Crystal	Symmetry	Case	Method	Remark	Result	expt.
orthorhombic LaNiIn2 intermetallic	Cmmm, no. 65	-	PBE	-	D(E) averaged from about 0.2 eV below to about 0.2 eV above E_F 0.713 states/eV per atom	-
rock-salt TaC	Fm-3m, no. 225	-	PET-OMAD-S (machine-learned potential)	-	cell volume per atom 10.9 Å³ per atom	volume 11.04 Å³/atom (diffraction)
monoclinic tantalum vanadium oxide (Ta3VO10)	Pm, no. 6	at 20 GPa	MACE-MPA-0 (machine-learned potential)	-	cell volume per atom 12.6 Å³ per atom	-
tetragonal titanium tin oxide (TiSnO4)	I-4m2, no. 119	-	PBE	-	heat of formation -2.29 eV/atom	-
hexagonal Na6PBi	P-6m2, no. 187	+0.75% biaxial strain in the (0001) plane	RPBE	-	cell volume per atom 29.4 Å³ per atom	-
tetragonal ordered SrZr0.5Hf0.5O3	I4/m, no. 87	+3% biaxial strain in the (110) plane	PET-OMat-S (machine-learned potential)	-	cell volume per atom 14.7 Å³ per atom	-
orthorhombic ordered Ga0.5Al0.5Sb	Pmc21, no. 26	+1.8% shear strain between [100] and [010]	HSE06@PBE	-	calculated band gap 0.92 eV	-
monoclinic Al5BN3P3	Cm, no. 8	-	PBEsol	-	smallest first-neighbour distance of aluminum 1.838 Å; distance from aluminum to the furthest atom in its first coordination sphere 2.304 Å	-
tetragonal MnFeNi6 intermetallic	P4/mmm, no. 123	-2.4% biaxial strain in the (110) plane	PW91	-	magnetization M 1.21 μB per atom	-
Ni4SiGe3	Pm	at 6 GPa	PBEsol	-	lattice parameter a 5.193 Å; b-axis length 3.409 Å; cell length c 5.582 Å; mass per unit volume 8.077 g/cm3; avg. NN distance r_NN 2.290 Å	-
cubic lead zirconium oxide (PbZrO3)	Pm-3m, no. 221	on the lattice of PbTiO3	PBE	-	calculated band gap 2.47 eV	-
CaFeOS	Cmc21	at 8 GPa	PBE0	-	calculated band gap 2.86 eV	CaFeOS (polar hexagonal layered, CaZnOS type, P63mc) at ambient pressure: band gap 1.43 eV (powder, diffuse reflectance UV-visible spectroscopy)
tetragonal MnFeIr3Ni3 intermetallic	P-4m2, no. 115	-	TPSS	-	magnetization M 0.80 μB per atom	-
MnFeCo	I4mm	-2% uniaxial strain along [100]	PBEsol	-	D(E) averaged from about 0.2 eV below to about 0.2 eV above E_F 1.143 states/eV per atom; average band velocity magnitude at E_F 2.739 10⁵ m/s; maximum atom-resolved spin moment 2.366 μ_B; energy relative to the unstrained structure 2.130 meV per atom; longitudinal stress in uniaxial tension (+) or compression (−) -3.137 GPa	-
hexagonal samarium nickel silicide (SmNi2Si3)	P6/mmm, no. 191	-	PBEsol	-	mass per unit volume 6.875 g/cm3; avg. NN distance r_NN 2.483 Å; lattice parameter a 5.111 Å; cell length c 3.759 Å; average distance from the Sm site to its 18 nearest neighbors 3.098 Å	-
trigonal ordered In0.5Ga0.5As	P3m1, no. 156	-1.5% biaxial strain in the (0001) plane	LDA	without LO-TO splitting	ω_max(Γ) 260 cm^-1	-
rhombohedral NiCu4Al2 intermetallic	R3m, no. 160	+2.25% biaxial strain in the (0001) plane, other dimensions held	PBE	-	D(E) averaged from about 0.2 eV below to about 0.2 eV above E_F 0.397 states/eV per atom; energy relative to the unstrained structure 10.17 meV per atom; mean in-plane normal stress in the tension-positive convention 5.561 GPa	-
trigonal ordered ZnS0.5Se0.5	P3m1, no. 156	+3% uniaxial strain along [11-20], other dimensions held	r²SCAN	-	average electron effective mass 0.16 m₀	-
NbTa3	Cmmm	-	WC	-	D(E) averaged from about 0.2 eV below to about 0.2 eV above E_F 1.421 states/eV per atom; average band velocity magnitude at E_F 4.567 10⁵ m/s	-
trigonal IrCo2 intermetallic	P-3m1, no. 164	+1.2% uniaxial strain along [0001]	PBEsol	not the ground state	lattice parameter a 2.590 Å; cell length c 6.207 Å; mass per unit volume 14.28 g/cm3; avg. NN distance r_NN 2.484 Å; smallest first-neighbour distance of iridium 2.590 Å; distance from iridium to the furthest atom in its first coordination sphere 2.615 Å	-
trigonal In3As2Sb	P3m1, no. 156	-	PET-OMat-S (machine-learned potential)	-	cell volume per atom 31.9 Å³ per atom	-
trigonal niobium zirconium nitride (Nb2ZrN3)	P-3m1, no. 164	-	PBE	-	heat of formation -1.31 eV/atom	-
tetragonal GdOBr	P4/nmm, no. 129	-3% biaxial strain in the (001) plane, other dimensions held	SevenNet-l3i5+D3(BJ) (machine-learned potential)	-	minimum optical phonon frequency ω_min at the Γ point (imaginary modes negative) 87.04 cm^-1	-
InGa2AlO6	R3	-3% uniaxial strain along [11-20]	PBEsol	-	energy relative to the unstrained structure 7.944 meV per atom; longitudinal stress in uniaxial tension (+) or compression (−) -8.059 GPa	-